Computed values

Compound & Space group & experimental value & Theory & Result \\
\hline
In$_{3}$ScO$_{6}$ & R3 & - & SevenNet-0 (machine-learned potential) & VRH shear modulus G 56.48 GPa; E$_{VRH}$ 151.2 GPa; second-order elastic constant C$_{11}$ 253.7 GPa; second-order elastic constant C$_{12}$ 139.4 GPa; second-order elastic constant C$_{13}$ 109.6 GPa; second-order elastic constant C$_{33}$ 197.0 GPa \\
Cd$_{11}$Ba & I4$_{1}$/amd & - & SevenNet-0 (machine-learned potential) & VRH shear modulus G 6.26 GPa; E$_{VRH}$ 17.87 GPa; second-order elastic constant C$_{11}$ 47.03 GPa; second-order elastic constant C$_{12}$ 38.16 GPa; second-order elastic constant C$_{13}$ 35.33 GPa; second-order elastic constant C$_{33}$ 51.72 GPa \\
Sc$_{4}$O$_{3}$Se$_{2}$S & C2 & - & SevenNet-l3i5 (machine-learned potential) & VRH shear modulus G 27.54 GPa; E$_{VRH}$ 75.49 GPa; frequency of the highest optical mode at Γ in the computed cell 409.8 cm⁻¹; ΔE$_{mix}$ vs. R32 Sc$_{4}$O$_{3}$S$_{3}$ and R32 Sc$_{4}$O$_{3}$Se$_{3}$ 0.003 meV atom⁻¹; Poisson's ratio (Voigt–Reuss–Hill average) 0.370; v$_{L}$ (polycrystal) 5.730 km s⁻¹ \\
PtSnS$_{4}$ & C2/m & - & PET-MAD-S 1.6+D3(BJ) (machine-learned potential) & VRH shear modulus G 27.93 GPa; E$_{VRH}$ 69.43 GPa \\
Ni$_{2}$Co$_{3}$La & Cmmm & - & MACE-MPA-0 (machine-learned potential) & VRH shear modulus G 45.71 GPa; E$_{VRH}$ 122.3 GPa; frequency of the highest optical mode at Γ in the computed cell 246.3 cm⁻¹; Poisson's ratio (Voigt–Reuss–Hill average) 0.338; v$_{L}$ (polycrystal) 4.756 km s⁻¹; transverse sound velocity v$_{t}$ of the polycrystalline aggregate 2.353 km s⁻¹ \\
PtZrHf$_{2}$S$_{8}$ & P-1 & - & PET-OMat-S+D3(BJ) (machine-learned potential) & VRH shear modulus G 29.46 GPa; E$_{VRH}$ 72.96 GPa; frequency of the highest optical mode at Γ in the computed cell 349.0 cm⁻¹; Poisson's ratio (Voigt–Reuss–Hill average) 0.238 \\
W$_{3}$TaCN$_{3}$ & P3m1 & - & PET-OMat-S (machine-learned potential) & VRH shear modulus G 217.5 GPa; E$_{VRH}$ 541.6 GPa; second-order elastic constant C$_{11}$ 636.3 GPa; second-order elastic constant C$_{12}$ 242.4 GPa; second-order elastic constant C$_{13}$ 175.9 GPa; second-order elastic constant C$_{33}$ 725.4 GPa \\
AlGa2BNP3 & Pm & - & MACE-MPA-0 (machine-learned potential) & VRH shear modulus G 39.25 GPa; E$_{VRH}$ 100.2 GPa; frequency of the highest optical mode at Γ in the computed cell 466.0 cm⁻¹; ΔE$_{mix}$ vs. Amm2 Ga$_{3}$BNP$_{3}$ and Amm2 Al$_{3}$BNP$_{3}$ 13.30 meV atom⁻¹; Poisson's ratio (Voigt–Reuss–Hill average) 0.277; empirically estimated Vickers hardness 5.927 GPa \\
Cd$_{5}$S$_{2}$SeTe$_{2}$ & R3m & - & SevenNet-l3i5 (machine-learned potential) & VRH shear modulus G 13.60 GPa; E$_{VRH}$ 36.75 GPa; second-order elastic constant C$_{11}$ 62.59 GPa; second-order elastic constant C$_{12}$ 32.82 GPa; second-order elastic constant C$_{13}$ 27.72 GPa; second-order elastic constant C$_{33}$ 68.26 GPa \\
PdRbCsCl$_{6}$ & F-43m & - & GGA-PBEsol & VRH shear modulus G 7.09 GPa; E$_{VRH}$ 17.87 GPa; frequency of the highest optical mode at Γ in the computed cell 339.9 cm⁻¹; ΔE$_{mix}$ vs. Fm-3m Cs$_{2}$PdCl$_{6}$ and Fm-3m Rb$_{2}$PdCl$_{6}$ 2.399 meV atom⁻¹; Poisson's ratio (Voigt–Reuss–Hill average) 0.260; v$_{L}$ (polycrystal) 2.481 km s⁻¹ \\
Al$_{2}$Ga$_{4}$As$_{5}$P & P1 & - & GFN1-xTB (tight binding) & VRH shear modulus G 31.38 GPa; E$_{VRH}$ 80.22 GPa; frequency of the highest optical mode at Γ in the computed cell 375.3 cm⁻¹; ΔE$_{mix}$ vs. Cc Ga$_{2}$AlP$_{3}$ and Cc Ga$_{2}$AlAs$_{3}$ -12.51 meV atom⁻¹; Poisson's ratio (Voigt–Reuss–Hill average) 0.278; empirically estimated Vickers hardness 4.738 GPa \\
Cu$_{2}$Ni$_{3}$Co$_{2}$ & R3m & - & PET-OMat-S (machine-learned potential) & VRH shear modulus G 80.59 GPa; E$_{VRH}$ 210.8 GPa; second-order elastic constant C$_{11}$ 325.9 GPa; second-order elastic constant C$_{12}$ 129.9 GPa; second-order elastic constant C$_{13}$ 99.36 GPa; second-order elastic constant C$_{33}$ 336.0 GPa \\
TiGeO$_{4}$ & Cmmm & - & MACE-MPA-0 (machine-learned potential) & VRH shear modulus G 111.4 GPa; E$_{VRH}$ 279.2 GPa \\
Sc$_{3}$LuS$_{4}$ & Pm-3m & - & MACE-MPA-0 (machine-learned potential) & VRH shear modulus G 56.39 GPa; E$_{VRH}$ 143.0 GPa; frequency of the highest optical mode at Γ in the computed cell 299.6 cm⁻¹; ΔE$_{mix}$ vs. Fm-3m ScS and Fm-3m LuS 10.25 meV atom⁻¹; Poisson's ratio (Voigt–Reuss–Hill average) 0.268; v$_{L}$ (polycrystal) 5.968 km s⁻¹ \\
Zn$_{2}$MgCdO$_{4}$ & Amm2 & - & MACE-MPA-0 (machine-learned potential) & VRH shear modulus G 26.77 GPa; E$_{VRH}$ 73.51 GPa; frequency of the highest optical mode at Γ in the computed cell 548.8 cm⁻¹; ΔE$_{mix}$ vs. Amm2 CdZn$_{3}$O$_{4}$ and Amm2 CdMg$_{3}$O$_{4}$ -1.750 meV atom⁻¹; Poisson's ratio (Voigt–Reuss–Hill average) 0.373; v$_{L}$ (polycrystal) 5.197 km s⁻¹ \\
Al$_{4}$As$_{3}$P & P-43m & - & PET-MAD-S 1.6+D3(BJ) (machine-learned potential) & VRH shear modulus G 42.16 GPa; E$_{VRH}$ 106.0 GPa; frequency of the highest optical mode at Γ in the computed cell 401.0 cm⁻¹; ΔE$_{mix}$ vs. F-43m AlAs and F-43m AlP 5.061 meV atom⁻¹; Poisson's ratio (Voigt–Reuss–Hill average) 0.257; empirically estimated Vickers hardness 6.367 GPa \\
NbTaB$_{2}$ & Amm2 & - & PET-OMAD-S (machine-learned potential) & VRH shear modulus G 183.5 GPa; E$_{VRH}$ 441.2 GPa; Poisson's ratio (Voigt–Reuss–Hill average) 0.203; v$_{L}$ (polycrystal) 6.694 km s⁻¹; transverse sound velocity v$_{t}$ of the polycrystalline aggregate 4.088 km s⁻¹; θ$_{D}$ from the mean sound velocity 601.2 K \\
Si$_{3}$Ge$_{3}$N$_{8}$ & C2 & - & GGA-PBEsol & VRH shear modulus G 121.3 GPa; E$_{VRH}$ 309.0 GPa; frequency of the highest optical mode at Γ in the computed cell 911.2 cm⁻¹; ΔE$_{mix}$ vs. I-43d Ge$_{3}$N$_{4}$ and I-43d Si$_{3}$N$_{4}$ 1.157 meV atom⁻¹; Poisson's ratio (Voigt–Reuss–Hill average) 0.274; empirically estimated Vickers hardness 18.31 GPa \\
PtTiSi$_{2}$ & Pmn2$_{1}$ & - & PET-MAD-S 1.6 (machine-learned potential) & VRH shear modulus G 54.27 GPa; E$_{VRH}$ 145.0 GPa \\
Sc$_{2}$GeSiO$_{7}$ & Cm & - & MACE-MPA-0 (machine-learned potential) & VRH shear modulus G 59.85 GPa; E$_{VRH}$ 158.2 GPa; Poisson's ratio (Voigt–Reuss–Hill average) 0.322; v$_{L}$ (polycrystal) 7.852 km s⁻¹; transverse sound velocity v$_{t}$ of the polycrystalline aggregate 4.022 km s⁻¹; θ$_{D}$ from the mean sound velocity 580.3 K \\
InAlSc$_{2}$N$_{4}$ & Cm & - & PET-OMat-S (machine-learned potential) & VRH shear modulus G 119.2 GPa; E$_{VRH}$ 296.2 GPa; frequency of the highest optical mode at Γ in the computed cell 626.5 cm⁻¹; ΔE$_{mix}$ vs. C2/m Sc$_{3}$InN$_{4}$ and C2/m Al$_{3}$InN$_{4}$ 44.70 meV atom⁻¹; Poisson's ratio (Voigt–Reuss–Hill average) 0.243; v$_{L}$ (polycrystal) 8.098 km s⁻¹ \\
BiPd$_{3}$SbSe$_{2}$ & C2/m & - & PET-OMAD-S (machine-learned potential) & VRH shear modulus G 16.28 GPa; E$_{VRH}$ 45.46 GPa; frequency of the highest optical mode at Γ in the computed cell 233.2 cm⁻¹; ΔE$_{mix}$ vs. C2/m Pd$_{3}$Bi$_{2}$Se$_{2}$ and C2/m Pd$_{3}$Sb$_{2}$Se$_{2}$ -16.78 meV atom⁻¹; Poisson's ratio (Voigt–Reuss–Hill average) 0.396; v$_{L}$ (polycrystal) 3.198 km s⁻¹ \\
Mo4W2CoIr & Pm & - & PET-OMat-S (machine-learned potential) & VRH shear modulus G 99.24 GPa; E$_{VRH}$ 264.7 GPa; frequency of the highest optical mode at Γ in the computed cell 279.7 cm⁻¹; ΔE$_{mix}$ vs. Pm-3 Mo$_{6}$CoIr and Pm-3 W$_{6}$CoIr -4.590 meV atom⁻¹ \\
PbCdLa$_{3}$Ca$_{3}$ & R-3m & - & SevenNet-l3i5 (machine-learned potential) & VRH shear modulus G 12.80 GPa; E$_{VRH}$ 33.37 GPa; second-order elastic constant C$_{11}$ 45.81 GPa; second-order elastic constant C$_{12}$ 18.06 GPa; second-order elastic constant C$_{13}$ 18.21 GPa; second-order elastic constant C$_{33}$ 54.19 GPa \\
AlScGa$_{4}$In$_{2}$O$_{12}$ & P1 & - & MACE-MPA-0 (machine-learned potential) & VRH shear modulus G 47.11 GPa; E$_{VRH}$ 126.1 GPa; frequency of the highest optical mode at Γ in the computed cell 715.0 cm⁻¹; ΔE$_{mix}$ vs. Cm InGa$_{2}$AlO$_{6}$ and Cm InGa$_{2}$ScO$_{6}$ 6.253 meV atom⁻¹ \\
Ag$_{6}$LiKSe$_{4}$ & Cm & - & PET-OMAD-S (machine-learned potential) & VRH shear modulus G 9.24 GPa; E$_{VRH}$ 24.91 GPa; frequency of the highest optical mode at Γ in the computed cell 189.3 cm⁻¹ \\
HfTiN & Pmn21 & - & PET-OMat-S (machine-learned potential) & VRH shear modulus G 106.0 GPa; E$_{VRH}$ 267.5 GPa \\
FePd & P-6m2 & - & MEAM (force field) & VRH shear modulus G 44.55 GPa; E$_{VRH}$ 123.0 GPa; second-order elastic constant C$_{11}$ 280.8 GPa; second-order elastic constant C$_{12}$ 162.0 GPa; second-order elastic constant C$_{13}$ 125.0 GPa; second-order elastic constant C$_{33}$ 201.4 GPa \\
ZnCd$_{3}$TeSe$_{3}$ & Amm2 & - & PET-OMAD-S+D3(BJ) (machine-learned potential) & VRH shear modulus G 16.08 GPa; E$_{VRH}$ 43.99 GPa; frequency of the highest optical mode at Γ in the computed cell 212.0 cm⁻¹; ΔE$_{mix}$ vs. Amm2 Cd$_{3}$ZnTe$_{4}$ and Amm2 Cd$_{3}$ZnSe$_{4}$ -1.991 meV atom⁻¹; Poisson's ratio (Voigt–Reuss–Hill average) 0.368; v$_{L}$ (polycrystal) 3.622 km s⁻¹ \\
NiFeMn & P3m1 & NiFeMn (alloy, Fm-3m): shear modulus = 76.1 GPa (293 K) & MACE-MPA-0 (machine-learned potential) & VRH shear modulus G 74.09 GPa; E$_{VRH}$ 186.5 GPa; second-order elastic constant C$_{11}$ 245.1 GPa; second-order elastic constant C$_{12}$ 84.88 GPa; second-order elastic constant C$_{13}$ 49.31 GPa; second-order elastic constant C$_{33}$ 302.7 GPa \\
NiCoB$_{2}$ & Amm2 & - & PET-OMat-S (machine-learned potential) & VRH shear modulus G 120.9 GPa; E$_{VRH}$ 316.3 GPa \\
V4Co4SnSi3 & P-43m & - & PET-OMat-S (machine-learned potential) & VRH shear modulus G 85.87 GPa; E$_{VRH}$ 221.3 GPa; frequency of the highest optical mode at Γ in the computed cell 368.4 cm⁻¹; ΔE$_{mix}$ vs. F-43m VCoSi and F-43m VCoSn 36.63 meV atom⁻¹; Poisson's ratio (Voigt–Reuss–Hill average) 0.288; v$_{L}$ (polycrystal) 6.744 km s⁻¹ \\